Computed values

1. rocksalt aluminum arsenide, biaxial ε_∥ = +3%, (001) plane: PET-OMAD-S (machine-learned potential) atomic volume 19 Å3/atom [measured: unstrained AlAs (F-43m): volume 22.67 Å³/atom (diffraction)]
2. tetragonal indium (I41/amd, #141): DFT (PBEsol) electronic density of states near the Fermi level (within about 0.2 eV) 0.529 states/eV per atom, average electron speed at the Fermi level 13.21 10⁵ m/s